{"formula": "monoclinic ScBi2SbTe6", "sg": "No. 6", "case": "two-dimensional crystal, 1 monolayer", "xc": "HISS", "computed band gap [eV]": 1.45}
{"formula": "WInO4", "sg": "P21/c", "case": "(010) surface, 7.2 Å film", "xc": "HSE06 hybrid DFT", "computed band gap [eV]": 0.00}
{"formula": "NiAs-type AlP", "case": "(10-10) facet, film 12.4 angstroms in thickness", "xc": "HSE06 hybrid DFT", "computed band gap [eV]": 0.00, "measured": "bulk AlP (phase not stated): band gap 2.45 eV (approximate)"}
{"formula": "monoclinic Mo2Se3Te", "sg": "No. 6", "case": "two-dimensional crystal, 3-layer", "xc": "r2SCAN+rVV10", "computed band gap [eV]": 0.00, "measured": "Mo2Se3Te (alloy, P63/mmc): optical gap 1.42 eV (1 layer, photoluminescence peak)"}
{"formula": "Rb3RhCl6", "sg": "P-3m1", "xc": "MN15", "computed band gap [eV]": 5.75}
{"formula": "monoclinic In2Ga4Te3S3", "sg": "No. 8", "xc": "rSCAN", "computed band gap [eV]": 1.57}
{"formula": "rhombohedral Hf3N4", "sg": "No. 166", "xc": "r2SCAN+SOC", "computed band gap [eV]": 1.48, "measured": "Hf3N4 (I-43d): band gap 2.05 eV (soft X-ray absorption and emission spectroscopy)"}
{"formula": "monoclinic Bi2Se2Te", "sg": "No. 12", "xc": "GAM", "computed band gap [eV]": 0.89, "measured": "Bi2Se2Te (alloy, R-3m): band gap 0.25 eV (ARPES at 10-80 K)"}
{"formula": "trigonal Sr3FeSn2O9", "sg": "No. 164", "xc": "r2SCAN meta-GGA", "computed band gap [eV]": 0.00}
{"formula": "tetragonal Ta3NbMo2", "sg": "No. 123", "xc": "GGA-PBEsol", "computed band gap [eV]": 0.00}
{"formula": "cubic TaW", "sg": "No. 227", "case": "(311) facet, film 7.7 angstroms in thickness", "xc": "HISS", "computed band gap [eV]": 0.00}
{"formula": "MgSn2As2", "sg": "R-3m", "case": "(11-20) surface, 8.1 Å film", "xc": "SG4", "computed band gap [eV]": 0.00}
{"formula": "monoclinic Ag2MnCr2S6", "sg": "No. 12", "case": "(010) facet, film 5.1 angstroms in thickness", "xc": "PBEsol+DMFT", "remark": "doubtful: the result may owe much to the strain of another method's geometry", "computed band gap [eV]": 0.00}
{"formula": "monoclinic FeCo3Ni2", "sg": "No. 12", "case": "(100) facet, film 10.4 angstroms in thickness", "xc": "HSE06 hybrid DFT", "computed band gap [eV]": 0.00}
{"formula": "MgVO3", "sg": "Cmcm", "case": "(110) surface, 14.0 Å film", "xc": "GGA-PBEsol", "computed band gap [eV]": 0.43}
{"formula": "orthorhombic Na3BrI2", "sg": "No. 71", "case": "(001) facet, film 13.3 angstroms in thickness", "xc": "TASK", "remark": "doubtful: the result may have an error that comes from the set-up or the analysis", "computed band gap [eV]": 5.94}
{"formula": "rhombohedral TlO3Cl", "sg": "No. 160", "xc": "HSE06 hybrid DFT", "remark": "doubtful: it relaxed to a cell whose proportions differ from the given one's by over 8%", "computed band gap [eV]": 5.48}
{"formula": "Ga6Al2As7Sb", "sg": "Cm", "xc": "evGW0@r2SCAN", "computed band gap [eV]": 1.43}
{"formula": "RbAlSbH", "sg": "R3m", "case": "(11-20) surface, 13.1 Å film", "xc": "sX-LDA", "computed band gap [eV]": 1.38}
{"formula": "rhombohedral Au2InSn", "sg": "No. 160", "case": "(11-20) facet, film 7.9 angstroms in thickness", "xc": "HSE06 hybrid DFT", "computed band gap [eV]": 0.00}
{"formula": "hexagonal Eu", "sg": "No. 194", "case": "(10-10) facet, film 9.9 angstroms in thickness", "xc": "HSE06 hybrid DFT", "computed band gap [eV]": 0.00, "measured": "bulk Eu (phase not stated): band gap 0 eV (metallic, no gap)"}
{"formula": "tetragonal CaPt3Si", "sg": "No. 107", "case": "(100) facet, film 8.0 angstroms in thickness", "xc": "HSE06 hybrid DFT", "computed band gap [eV]": 0.00}
{"formula": "orthorhombic KLiCu2Cl4", "sg": "No. 23", "xc": "HISS", "computed band gap [eV]": 4.41}
{"formula": "monoclinic KAlTi2O6", "sg": "No. 15", "xc": "r2SCAN meta-GGA", "computed band gap [eV]": 3.79}
{"formula": "orthorhombic Na2PtS2", "sg": "No. 71", "case": "(100) facet, film 10.6 angstroms in thickness", "xc": "HSE06 hybrid DFT", "computed band gap [eV]": 0.00}
{"formula": "Sc2Rh4Pt2B", "sg": "I4/mmm", "case": "(101) surface, 13.8 Å film", "xc": "HSE06 hybrid DFT", "computed band gap [eV]": 0.00}
{"formula": "cubic In6AlGaPtO8", "sg": "No. 216", "xc": "GGA-PBEsol", "computed band gap [eV]": 0.83}
{"formula": "L12 Fe3Pt", "sg": "Pm-3m", "case": "(311) surface, 6.6 Å film", "xc": "r2SCAN+rVV10", "computed band gap [eV]": 0.00}
{"formula": "cubic La2RuPd", "sg": "No. 225", "case": "(110) facet, film 10.1 angstroms in thickness", "xc": "HSE06 hybrid DFT", "computed band gap [eV]": 0.00}
{"formula": "rhombohedral Mg2BiN", "sg": "No. 166", "case": "(11-20) facet, film 9.9 angstroms in thickness", "xc": "r2SCAN+D4", "computed band gap [eV]": 0.00}
{"formula": "ScSH", "sg": "P-6m2", "case": "(11-20) surface, 8.7 Å film", "xc": "HSE03", "computed band gap [eV]": 2.23}
{"formula": "cubic W4Ta7Mo5", "sg": "No. 215", "xc": "GGA-PBEsol", "computed band gap [eV]": 0.00}